isotropic Eliashberg theory in PBEsol predicts that In$_{2}$Pb$_{4}$Sn in I4/mmm, No. 139 has a superconducting temperature by isotropic Eliashberg theory of 5.1 K.

isotropic Eliashberg theory in PBEsol predicts that ScBe$_{2}$P$_{2}$ in P$\bar{3}$m1, No. 164 has a superconducting temperature by isotropic Eliashberg theory of 0.0 K.

isotropic Eliashberg theory in PBEsol predicts that ZrRhGe in P$\bar{6}$2m, No. 189 has a superconducting temperature by isotropic Eliashberg theory of 5.3 K.

isotropic Eliashberg theory in PBEsol gives CaCuIn$_{2}$ in Cmcm, No. 63 a superconducting temperature by isotropic Eliashberg theory of 0.0 K.

isotropic Eliashberg theory in PBEsol gives YTe in P6$_{3}$/mmc, No. 194 a superconducting temperature by isotropic Eliashberg theory of 0.2 K. In experiments on YTe (Fm-3m), the superconducting temperature is 1.02 K.

isotropic Eliashberg theory in PBEsol predicts that BaMgSiH in P4/nmm, No. 129 has a superconducting temperature by isotropic Eliashberg theory of 1.0 K.

isotropic Eliashberg theory in PBEsol gives ordered BaMg$_{0.25}$Cd$_{0.75}$ in Im$\bar{3}$m, No. 229 a superconducting temperature by isotropic Eliashberg theory of 0.2 K.

isotropic Eliashberg theory in PBEsol gives LaRhH$_{3}$ in Pm$\bar{3}$m, No. 221 a superconducting temperature by isotropic Eliashberg theory of 2.0 K.

isotropic Eliashberg theory in PBEsol predicts that MgCuSn in F$\bar{4}$3m, No. 216 has a superconducting temperature by isotropic Eliashberg theory of 0.0 K.

isotropic Eliashberg theory in PBEsol gives SrAg$_{2}$Si$_{2}$ in I4/mmm, No. 139 a superconducting temperature by isotropic Eliashberg theory of 0.0 K.

isotropic Eliashberg theory in PBEsol predicts that LuIn3 in Pm-3m has a superconducting temperature by isotropic Eliashberg theory of 0.4 K. In the lab, it shows a superconducting temperature of 0.24 K.

isotropic Eliashberg theory in PBEsol gives Rh$_{2}$Pd$_{2}$Be$_{3}$Al in P4/mmm, No. 123 a superconducting temperature by isotropic Eliashberg theory of 0.0 K.